Simulation summary

Pb2SrS3 (Immm), on the lattice of Ba2SrS3; DFT (PBEsol); computed electronic band gap 1.5 eV
BaCa5Sr2Ta4O18 (P-6); DFT (r2SCAN); maximum phonon frequency at Γ (simulation cell) 807.2 1/cm
In5GaP5Bi (Pmm2); DFT (PBEsol); computed electronic band gap 0.0 eV
In3P2Sb (P3m1); PET-OMAD-S (machine-learned potential) (remark: without LO-TO splitting); highest-frequency Γ mode without LO–TO splitting 310 1/cm; vs experiment: In3P2Sb (alloy, F-43m): highest zone-centre phonon 295 cm⁻¹ (film, room-temperature Raman scattering)
BaAu2 (P6/mmm); MACE-MPA-0 (machine-learned potential); min. optical phonon freq. at Γ (imag. as negative) 48.28 1/cm
GdSnN (P4/nmm), pressurized to 2 GPa; DFT (r2SCAN); average DOS within approximately ±0.2 eV of the Fermi level 0.456 states/eV per atom; spin polarization P close to the Fermi level 26.50 %; largest atomic spin magnetic moment 6.867 μ_B
BeHg3Te4 (I-42m); DFT (r2SCAN); volume 32 Å³ per atom
MgHf2In (Fm-3m); DFT (PBEsol) (remark: without LO-TO splitting); highest-frequency Γ mode without LO–TO splitting 253 1/cm
Rb2Sb2SSe3 (P1); DFT (r2SCAN); mean electronic dielectric constant ε∞ 5.147; directionally averaged long-wavelength refractive index 2.269
TlNaCdSnS4 (I-4); hybrid DFT (HSE06); formation energy from the elements -0.7 eV per atom
SrOsRuO6 (P312); RPA@r²SCAN; E_mix (ref. SrRu2O6 and SrOs2O6, both P-31m) -39.02 meV atom⁻¹
GaAl6P4As3 (R3m), +2% equibiaxial strain in (11-20), other strain components zero; DFT (r2SCAN); computed Eg (direct) 1.829 eV
Au4AgIn (C2/m), +1.6% uniaxial strain along [001], other dimensions held; DFT (PBEsol); min. optical phonon freq. at Γ (imag. as negative) 48.22 1/cm
VCu3 (Fm-3m); DFT (PBEsol) (remark: without LO-TO splitting); highest-frequency Γ mode without LO–TO splitting 264 1/cm
Pb3MgZnTe5 (R3m); DFT (r2SCAN) (remark: without LO-TO splitting); highest-frequency Γ mode without LO–TO splitting 210 1/cm
Ba3PtAu2P3 (R32); DFT-LDA; average DOS within approximately ±0.2 eV of the Fermi level 0.180 states/eV per atom